DFT results

According to r2SCAN, Mo1 Re1 Si16 W6 (space group Pmma) has a mass density of 9.51 g/cm³, a formation energy with respect to competing phases of 16 meV per atom, a cohesive energy of 5.98 eV per atom and a density of states at the Fermi level of 0.14 per eV per atom.
According to r2SCAN, Ba1 F1 O4 P1 Zn1 (space group P1) has a net magnetization of 0.00 μB per atom.
At the r2SCAN level, AgCu2TaSe4 (space group Pma2) shows an elastic shear modulus of 18 GPa and a Young's modulus E of 44 GPa.
At the HSE06 level, Mn1 Ni1 O3 (space group R3c) shows a theoretical VBM–CBM gap of 1.51 eV. Measurements on Mn1 Ni1 O3 (rhombohedral, R-3) find a band gap of 2.2 eV (nanostructure, UV-visible absorption).
At the r2SCAN level, Al4 O1 Si6 Sr10 (space group Immm) shows a net magnetization of 0.00 μB per atom.
According to a calculation of effective masses (r2SCAN on HSE06's structure, without spin-orbit coupling), C3 In2 N6 (space group R-3c) has an energy of the lowest opposite-spin conduction state above the conduction band minimum of 0.00 eV, an energy of the next band above the CBM at the same k-point, relative to the CBM of 1.21 eV, a smallest energy separation to the next band among states near the valence band maximum of 0.00 eV, a hole effective mass in the lightest direction of 2.27 mₑ, a hole effective mass in the heaviest direction of 3.40 mₑ and an energy separation between the VBM and the opposite-spin valence band edge of 0.00 eV.
At the r2SCAN level, the (10-4) surface of SrGe (space group P21/c) shows a surface energy γ of 0.58 J/m2.
At the r2SCAN level, Fe2Ge2Si (space group P4/mmm) shows a net magnetization of 0.00 μB per atom.